First-principles data

Formula	Symmetry	System	experiment	Theory	Result
Mo	Im-3m	at 1.5 GPa	Mo (Im-3m) at ambient pressure: volume = 15.58 Å³/atom (diffraction)	PBE	average volume per atom 16 A^3/atom
NbV	Cmmm	+1.5% shear strain between [100] and [001]	-	PBEsol	average DOS within approximately ±0.2 eV of the Fermi level 1.501 states/eV per atom; mean magnitude of the group velocity on the Fermi surface 4.203 10⁵ m/s; strain-induced change in total energy -0.154 meV/atom; σ_shear -0.060 GPa